Computed values

We ran HSE06 hybrid DFT on Lu₂O₂Se (space group P6₃/mmc, #194) and found that its calculated E_gap is 3.03 eV.
When EuB₂O₄ (space group Pccn, #56) is calculated with HSE06 hybrid DFT (remark: the magnetic order is undecided), the maximum atomic magnetic moment μ_max is 6.75 μ_B, the μ_0M is 1.01 T and the energy of the lowest non-ferromagnetic order relative to the ferromagnetic state is 0.0 meV per magnetic atom.
We ran r2SCAN+U+rVV10 on CuSeO₄ (space group P1̄, #2) and found that its G-modulus is 31 GPa and its elastic modulus is 77 GPa.
When Pd₅MgTe₄ (space group C2, #5) is calculated with DFT (PBEsol), the density ρ is 8.28 g/cm^3, the energy relative to competing phases is 73 meV/atom and the N(E_F) is 0.52 per eV per atom.
We ran r2SCAN meta-GGA on Al₂PtMgO₆ (space group R3, #146) and found that its G-modulus is 120 GPa and its elastic modulus is 305 GPa.
When a (0001)-oriented surface of Ir₂YLa₃ (space group R3̄m, #166) (slab: large) is calculated with RPBE, the RPBE-calculated adsorption energy E_ads for CO is -0.88 eV.
When VPaO₅ (space group Pnma, #62) is calculated with r2SCAN meta-GGA, the bulk modulus is 33 GPa.
We ran r2SCAN meta-GGA on Hf2Pt3In2 (space group I4/mmm) and found that its formation energy per atom is -0.79 eV per atom.
We ran r2SCAN meta-GGA on CuMgAs (space group P4/nmm, #129) and found that its net magnetization is 0.00 μB per atom.
We ran HSE06 hybrid DFT on Zr₂Ac₂O₇ (space group P2₁, #4) and found that its calculated minimum direct energy gap is 5.65 eV, its density ρ is 7.48 g/cm^3 and its energy relative to competing phases is 12 meV/atom.
When the (110) surface of Ti4W6O25 (space group Cmc21) (on: cation) is calculated with r2SCAN+U, the ΔE_ads(H₂O) at a metal/metalloid cation site is -1.30 eV, the ΔE_ads(NH₃) at a metal/metalloid cation site is -1.90 eV and the E_ads(H₂O) − E_ads(NH₃) on a metal or metalloid ion is 0.59 eV.
We ran HSE06 hybrid DFT on CdCs₂Te₂ (space group Ibam, #72) and found that its calculated E_gap is 2.84 eV.
We ran r2SCAN meta-GGA on a (001)-oriented surface of ZnSr₂O₃ (space group Immm, #71) and found that its valence band maximum below the vacuum level is 2.91 eV.
We ran r2SCAN meta-GGA on a (111)-oriented surface of WSi (space group P2₁3, #198) and found that its surface energy γ is 2.50 J m-2.
When interstitial H in Ti2V4C5 (space group C2/m) is calculated with r2SCAN meta-GGA, the E_bind (single H interstitial) is 0.78 eV, the ΔV_rel(H_i) is 0.1 Å³ and the change in the cell's net magnetic moment due to a single hydrogen interstitial is 0.00 μ_B.
When TlAgCd2S4 (space group Pmn21) is calculated with r2SCAN+rVV10, the formation energy per atom is -0.49 eV per atom.
When Sc4Cu7Be (space group P-3m1) is calculated with r2SCAN meta-GGA, the bulk modulus is 114 GPa.
When MgCaS₂ (space group P3m1, #156) is calculated with r2SCAN+rVV10, without spin-orbit coupling, at 300 K, the electron effective mass for density of states calculations is 0.91 m_0 and the DOS effective mass m_d* for holes is 4.86 m_0.
We ran r2SCAN meta-GGA on CdCu₈Mg₇P₈ (space group P4̄m2, #115) and found that its net magnetization is 0.00 μB per atom.
When Chevrel-phase Mo₃MgSe₄ (space group P1̄, #2) is calculated with r2SCAN+rVV10, the bulk modulus is 73 GPa.
When a (100)-oriented surface of rock salt CsF (against: Si) is calculated with HSE06, as a correction to r2SCAN+rVV10, the IP_HSE06 is 6.85 eV and the electron affinity (EA) from the HSE06 hybrid functional is -0.51 eV.
When IrBaO₂ (space group Cmcm, #63) is calculated with r2SCAN meta-GGA, the density ρ is 8.68 g/cm^3, the energy relative to competing phases is 110 meV/atom, the cohesion energy is 5.45 eV per atom and the N(E_F) is 0.27 per eV per atom.
When wurtzite ZnO (space group P63mc) is calculated with r2SCAN meta-GGA, the average volume per atom is 11.9 Å3/atom. Measurements on it find a volume of 11.90 Å³/atom (293 K, diffraction).
We ran r2SCAN+rVV10 on Al₂SrSi₄S₁₂ (space group P4/mcc, #124) and found that its bulk modulus is 23 GPa.